Calculated properties

Compound, Space group, Case, Functional, Remark, Result, lab value
ZrCuZn5, "P4/mmm, no. 123", -, r2SCAN, -, shear modulus 55 GPa; Young's modulus 141 GPa, -
Ca8Y (001) surface, "I4/mmm, no. 139", -, r2SCAN, -, surface energy 0.53 J/m², -
SrPd5, P6/mmm, -, PBEsol, -, shear modulus 56 GPa; Young's modulus 148 GPa, -
LiCa3SbO6, R-3c, -, r2SCAN, -, shear modulus 56 GPa; Young's modulus 142 GPa, -
Ba7SrTi8O24, "I4mm, no. 107", H interstitial defect, "the study of a defect (r2SCAN, against HSE06's band edges)", -, "defect's formation energy in mid-gap, under the growth that favours it 0.31 eV", -
Zr3Cd4 (001) surface, "I4/mmm, no. 139", slab: large, RPBE, -, adsorption energy of F by RPBE -0.54 eV, -
Pd2BiTe (10-10) surface, "P-6m2, no. 187", -, RPBE, -, adsorption energy of CO by RPBE -0.68 eV; adsorption energy of COOH by RPBE 0.26 eV; adsorption energy of CO less that of COOH by RPBE -0.94 eV, -
Ca4RhZn3, "Pmm2, no. 25", -, r2SCAN, -, surface energy of the lowest termination of the easiest face 0.41 J/m²; work function of the lowest termination of the easiest face 2.74 eV, -
RbVN2, "I-42d, no. 122", -, r2SCAN, -, formation energy -0.95 eV per atom, -
Ba2AlCr2F11, P32, -, r2SCAN+U, -, formation energy -3.59 eV per atom, -
ErFe3Co2, P6/mmm, "(11-21) surface, slab: large", "learned potential, on a structure that it relaxed and DFT didn't", -, "adsorption energy of H2O by a learned potential, on a structure that it relaxed and DFT didn't -0.94 eV; adsorption energy of NH3 by a learned potential, on a structure that it relaxed and DFT didn't -1.14 eV; adsorption energy of H2O less that of NH3 by a learned potential, on a structure that it relaxed and DFT didn't 0.193 eV", -
Al15As17S48, "Cm, no. 8", non-spin-polarized, optB86b-vdW, -, formation energy -0.60 eV per atom, -
Mg4TeSe2S (114) surface, "P-4m2, no. 115", -, r2SCAN, -, ionization energy 6.00 eV, -
zinc-blende AlSb (110) surface, -, -, r2SCAN, "on (110), C next to Al, H to Al and Sb", barrier to splitting gaseous CH4 in r2SCAN 1.457 eV; energy of CH4's fragments side by side in r2SCAN 0.56 eV, -
InGaN2, "I-42d, no. 122", Ru-on-Ga substitution, a hydrogen-like model (on r2SCAN's band mass), a hydrogen-like estimate, "defect's donor level by HSE06, below the conduction-band bottom 0.01 eV", -
alpha-PbO2-type GeO2, -, -, PBEsol, -, bulk modulus 240 GPa, "bulk modulus 256 GPa (powder, diamond-anvil X-ray diffraction)"